Simulation summary

Na6SbBi [P-6m2, #187], uniaxial strain ∥ [1-100]: -0.5%
functional: DFT-HSE06
calculated band gap: 0.47 eV

As2Se3 [C2/m, #12], fixed As2Te3 cell
functional: rVV10
calculated band gap: 0.16 eV
experiment: unstrained As2Se3 (amorphous): optical gap = 1.75 eV (approximate)

InTlSeTe [Ima2, #46], (010) biaxial strain, ε = -1%
functional: HSE06@PBE
calculated band gap: 0.68 eV

GaAlO3 [R3c, #161], (11-20) biaxial strain, ε = +2%
functional: HSE06@PBE
calculated band gap: 5.38 eV
experiment: GaAlO3 (alloy, R-3c): band gap = 6.45 eV (film, XPS energy-loss onset)

Zn2SSe [P-4m2], +1.5% biaxial strain in the (001) plane
functional: HSE06@PBE
calculated band gap: 2.62 eV

Ta2MgCaN4 [I-4m2, #119], -2.25% (001) biaxial strain, out-of-plane dimension fixed
functional: DFT-PBE
calculated band gap: 0.00 eV

Cd6S3Se2Te [P3m1, #156], (0001) biaxial strain, ε = +0.75%
functional: TASK
calculated band gap: 1.21 eV

CdI2, isolated sheet, in-plane ε_xx = ε_yy = -2%
functional: HSE06@PBE
calculated band gap: 3.25 eV

hexagonal close-packed Rh, at 6 GPa
functional: DFT-PBEsol
calculated band gap: 0.00 eV
experiment: Rh (phase not stated) at ambient pressure: band gap = 0 eV (a metal, no gap)

KHP2O6 [R32, #155]
functional: HSE06@PBE
calculated band gap: 2.00 eV

NaCl-type SnSb, uniaxial strain ∥ [001]: -1%
functional: DFT-PBEsol
calculated band gap: 0.00 eV
experiment: unstrained SnSb (alloy, R-3m): band gap = 0 eV (metallic, no gap)

Ti2La3N3O4 [I-4m2, #119]
functional: DFT-PBE
calculated band gap: 1.03 eV

BiLiRb2Cl6 [P4/mmm, #123]
functional: GW (G₀W₀@PBE)
calculated band gap: 2.71 eV

TiVSi4 [F222], at 3 GPa
functional: DFT-r2SCAN
calculated band gap: 0.00 eV

CuNa2LiSe2 [P-6m2, #187], (0001) biaxial strain, ε = -1%
functional: PBEsol0
calculated band gap: 2.16 eV

Zn4Cd2S3Te3 [Cm, #8], (001) biaxial strain, ε = +2%
functional: r2SCAN+D3(BJ)-ATM
calculated band gap: 1.05 eV